Simulation summary

Formula & Space group & System & Functional & Remark & Result & lab value \\
\hline
Pd₆SiTe₂ & P6̄2m, #189 & - & r2SCAN & - & volume 17.2 Å³/atom & - \\
HfO(TeO3) & P21/c & - & r2SCAN+D4 & - & density 8.03 g/cm³; energy above competing phases 43 meV/atom & - \\
Ni₂ZnGe & Fm3̄m, #225 & (110) facet & RPBE & - & barrier to splitting gaseous H2 in RPBE 0.43 eV; transition-state energy for splitting H2 in RPBE 0.43 eV; energy of H2's fragments side by side in RPBE 0.05 eV & - \\
CaBiO2Cl & P21/m & - & r2SCAN+rVV10, averaged at 300 K & - & mean hole mass 1.93 mₑ & - \\
Ti₅(CN₂)N₅ & Pmmm, #47 & - & r2SCAN & - & density 3.73 g/cm³; energy above competing phases 178 meV/atom; cohesive energy 6.28 eV/atom; states at Fermi level 0.24 per eV per atom & - \\
GaAs (dopant: Zn, doping density: 10^17/cm³, growth: 700 °C at anion share 0.4) & - & - & our DFT code (r2SCAN) & - & log10 of the holes per cm³ 16.98; acceptor level 0.0222 eV; supersaturation -1.25 eV & - \\
anion-first MgCdSeTe/In₂AsSb interface with In₂AsSb under +0% strain & - & - & HSE06 with PBE spin-orbit shift and PBE potential alignment & positive if it keeps its carrier in the second material & valence band offset 0.797 eV; conduction band offset 1.12 eV & - \\
Cu3PSe4 & Pmn21 & - & r2SCAN & - & density 5.47 g/cm³; energy above competing phases -24 meV/atom; cohesive energy 3.35 eV/atom & - \\
BaZn₂ & Imma, #74 & - & r2SCAN & - & formation energy -0.20 eV/atom & - \\
Al₁₁Ga₃₆In₁N₄₈ containing tin as an impurity & - & - & our DFT code (r2SCAN, Freysoldt) & - & (+/−) depth -0.658 eV; correlation energy U 1.38 eV & - \\
Sr₂AlNbO₆ & P3̄m1, #164 & - & r2SCAN & - & calculated least direct gap 3.38 eV & - \\
YZrTe & P4/nmm, #129 & (111) facet & PBE & - & surface energy 1.02 J/m2 & - \\
2H-SiC & P6₃mc, #186 & - & r2SCAN & - & shear modulus 201 GPa; Young's modulus 466 GPa & SiC (hexagonal, P63mc): Young's modulus 400 GPa; SiC (phase not stated): shear modulus 168 GPa (298 K) \\
CsAlPo₂ & I4/mcm, #140 & - & r2SCAN+rVV10 & - & volume 38.9 Å³/atom & - \\
Mo₂Ga₂C & P6₃/mmc, #194 & - & r2SCAN & - & calculated band gap 0.00 eV & band gap 0 eV (metallic, no gap) \\
LaGeSi & I4₁md, #109 & (112) facet & RPBE & - & adsorption energy of N by RPBE -0.76 eV & - \\
TiAsTe & Immm, #71 & (011) facet & r2SCAN+rVV10 & - & work function 4.98 eV & - \\
NdRh₂Ge₂ & I4/mmm, #139 & (001) facet & PBE & - & adsorption energy of C by PBE 3.46 eV & - \\
MgV2O6 & C2/m & - & PBE0 & - & calculated least direct gap 5.24 eV; density 3.10 g/cm³ & - \\
Ca₂Mg₂CuP₃ & P6₃/mmc, #194 & - & the study of doping limits (r2SCAN+rVV10, against HSE06's band edges) & - & p-type doping limit above the valence-band top -0.99 eV; n-type doping limit below the conduction-band bottom 0.30 eV & - \\
SrPbO₂F₂ & P4̄m2, #115 & - & r2SCAN & - & shear modulus 40.8 GPa; Young's modulus 106 GPa & - \\
PdSn₂ & Fm3̄m, #225 & - & r2SCAN & - & density 8.36 g/cm³; energy above competing phases -4 meV/atom; cohesive energy 3.85 eV/atom; states at Fermi level 0.35 per eV per atom & - \\
ThAu₂Hg & Pmmn, #59 & - & r2SCAN & - & magnetic moment 0.00 μB/atom & - \\
beta-Li₃PO₄ & - & - & r2SCAN+rVV10 & - & magnetic moment 0.00 μB/atom & - \\
AlOF & Fddd, #70 & - & r2SCAN & - & formation energy -3.39 eV/atom & - \\
BaSrPdAg & F4̄3m, #216 & (331) facet & r2SCAN+rVV10 & - & surface energy 0.66 J/m2 & - \\
HgHf₂CS₂ & R3̄m, #166 & - & r2SCAN+rVV10 & - & magnetic moment 0.00 μB/atom & - \\
Na3Y8Ir9 & P4/mmm & - & r2SCAN+rVV10 & - & formation energy -0.58 eV/atom & - \\
PbHfO₃ & I4/m, #87 & - & r2SCAN & - & formation energy -2.69 eV/atom & - \\
K₃Ir₄Sn₄ & I4̄3m, #217 & (110) facet & r2SCAN+rVV10 & - & work function 2.57 eV & - \\
WS2 with 25% MoS2, doped with 10^16 cm⁻³ Nb, grown at 1025 °C with anion share 1 & - & - & VASP (PBEsol with hybrid band edges) & - & log10 of the holes per cm³ 15.69; acceptor level 0.184 eV; log10 of the solubility per cm³ 20.42; supersaturation -1.78 eV & - \\
NiO₂ & P3̄m1, #164 & - & PBE & - & calculated least direct gap 1.38 eV & - \\